Computed values

Ag9Au5 (space group P3m1) / PET-OMAD-S (machine-learned potential) (remark: without LO-TO splitting) / ω_max(Γ): 170 cm⁻¹
ZnO (space group F-43m), +3% biaxial strain in the (111) plane / DFT-PBEsol (remark: without LO-TO splitting) / ω_max(Γ): 363 cm⁻¹; vs experiment: ZnO (P63mc): highest zone-centre phonon = 552 cm⁻¹ (the silent B1 mode, at 10 K, by inelastic neutron scattering, on a single crystal)
YSc2N3 (space group C2/m), +1% biaxial strain in the (001) plane / MACE-MPA-0+D3(BJ) (machine-learned potential) (remark: without LO-TO splitting) / ω_max(Γ): 620 cm⁻¹
ordered Sn0.25Ge0.75 (space group P-6m2) / MACE-MPA-0 (machine-learned potential) (remark: without LO-TO splitting) / ω_max(Γ): 251 cm⁻¹
ordered Ta0.5Nb0.5P (space group Cm) / PET-OMAD-S (machine-learned potential) (remark: without LO-TO splitting) / ω_max(Γ): 414 cm⁻¹
Sn2SeH2 (space group C2/m) / rev-vdW-DF2 (remark: without LO-TO splitting) / ω_max(Γ): 1254 cm⁻¹
SiSn (space group I-4m2) / PET-OMAD-S (machine-learned potential) (remark: without LO-TO splitting) / ω_max(Γ): 414 cm⁻¹
Ga2GeSiO7 (space group Cm) / MACE-MPA-0 (machine-learned potential) (remark: without LO-TO splitting) / ω_max(Γ): 1001 cm⁻¹
ordered In0.25Ga0.75Se (space group P3m1), -1% biaxial strain in the (0001) plane / SevenNet-l3i5+D3(BJ) (machine-learned potential) (remark: without LO-TO splitting) / ω_max(Γ): 283 cm⁻¹
ordered W0.5Mo0.5Te2, 2D slab / PBE+U (remark: without LO-TO splitting) / ω_max(Γ): 276 cm⁻¹
AuBeSb (space group P63mc) / PET-MAD-S 1.6 (machine-learned potential) (remark: without LO-TO splitting) / ω_max(Γ): 442 cm⁻¹
RuCu (space group C2/m) / MACE-MPA-0 (machine-learned potential) (remark: without LO-TO splitting) / ω_max(Γ): 196 cm⁻¹
hcp La (space group P63/mmc) / CHGNet 0.3.0 (machine-learned potential) (remark: without LO-TO splitting) / ω_max(Γ): 53 cm⁻¹
BaGeF6 (space group R-3m), +1.6% biaxial strain in the (0001) plane / WC (remark: without LO-TO splitting) / ω_max(Γ): 569 cm⁻¹
NbRhCo2 (space group P4/mmm) / DFT-PBEsol (remark: without LO-TO splitting) / ω_max(Γ): 252 cm⁻¹
moncheite (PtTe2), +1% uniaxial strain along [0001] / r2SCAN+D3(BJ) (remark: without LO-TO splitting) / ω_max(Γ): 171 cm⁻¹